First-principles data

- orthorhombic Cu4HfY2Ge4 (Immm, orthorhombic): r²SCAN volume per atom 16.7 Å³ per atom
- rhombohedral ZnAuK2 (R3m, rhombohedral): r2SCAN+rVV10 volume per atom 37.9 Å³ per atom
- monoclinic La2C2Te (C2/c, monoclinic): r2SCAN+rVV10 volume per atom 23.7 Å³ per atom
- 1T-NiTe2: r2SCAN+rVV10 volume per atom 22.7 Å³ per atom; vs measured: volume 22.94 Å³/atom (diffraction)
- tetragonal W4Nb4Ta (I4/mmm, tetragonal): r²SCAN volume per atom 16.9 Å³ per atom
- rhombohedral Cu7Li6 (R-3m, rhombohedral): r²SCAN volume per atom 13.7 Å³ per atom
- triclinic MnK4O4 (P-1, triclinic): r2SCAN+U volume per atom 18.2 Å³ per atom
- tetragonal Mn2PrGeSi (I4mm, tetragonal): r²SCAN volume per atom 18.6 Å³ per atom
- rhombohedral MnZnCl4 (R-3m, rhombohedral): r2SCAN+U+rVV10 volume per atom 21.8 Å³ per atom
- olivine-type Mg2SiS4 (Pnma), no spin: r2SCAN+rVV10 volume per atom 19.8 Å³ per atom
- monoclinic RhIn7Cu8Se8S8 (C2, monoclinic): r2SCANh volume per atom 22.3 Å³ per atom
- monoclinic NiTi6C4 (C2/m, monoclinic): r²SCAN volume per atom 12.2 Å³ per atom
- Ba7TiTa8O16N8 (Pm): r²SCAN volume per atom 14.1 Å³ per atom
- orthorhombic Ga2ZnGeN4 (Pmn21, orthorhombic): HSE volume per atom 11.4 Å³ per atom
- rhombohedral As2Se3 (R-3m, rhombohedral): rev-vdW-DF2 volume per atom 23.2 Å³ per atom; vs measured: As2Se3 (P21/c): volume 25.93 Å³/atom (diffraction)
- rhombohedral Ni16P32Se (R3, rhombohedral), nonmagnetic calculation: r²SCAN volume per atom 13.7 Å³ per atom
- monoclinic Nb2Zr2C3 (C2/m, monoclinic): r²SCAN volume per atom 13.8 Å³ per atom
- Sc2GeS (I41/amd): r²SCAN volume per atom 19.4 Å³ per atom
- stannite-type ZnCu2GeTe4: r2SCAN+rVV10 volume per atom 26.8 Å³ per atom
- tetragonal MnNiMgO4 (P4122, tetragonal): r2SCAN+U volume per atom 10.2 Å³ per atom
- cubic IrLa3Cl3 (I4132, cubic): r2SCAN+rVV10 volume per atom 29.8 Å³ per atom
- orthorhombic RhMnGe (Ima2, orthorhombic): r²SCAN volume per atom 14.7 Å³ per atom; vs measured: volume 14.71 Å³/atom (diffraction)
- rhombohedral VNb2C2 (R-3m, rhombohedral): r²SCAN volume per atom 12.0 Å³ per atom
- monoclinic In2Ba2Sb3 (C2/m, monoclinic): r2SCAN+rVV10 volume per atom 35.5 Å³ per atom
- Ta7S12 (C2/m): r2SCAN+D4 volume per atom 18.7 Å³ per atom
- rhombohedral NbSr3NaO6 (R-3c, rhombohedral): r²SCAN volume per atom 14.5 Å³ per atom
- Ti2LiO4 spinel: r²SCAN volume per atom 10.5 Å³ per atom; vs measured: volume 10.55 Å³/atom (diffraction)
- cubic MoCa6O8 (Fm-3m, cubic): r²SCAN volume per atom 14.1 Å³ per atom
- monoclinic LiGe2As3 (Cc, monoclinic): r2SCAN+rVV10 volume per atom 22.6 Å³ per atom
- monoclinic K3TbP2O8 (P21/m, monoclinic): r²SCAN volume per atom 13.9 Å³ per atom; vs measured: volume 14.01 Å³/atom (293 K, diffraction)
- orthorhombic Pd4Co2As3 (Amm2, orthorhombic): r²SCAN volume per atom 14.1 Å³ per atom
- trigonal Ba24Pt3Ti20O72C (P3m1, trigonal): r²SCAN volume per atom 13.5 Å³ per atom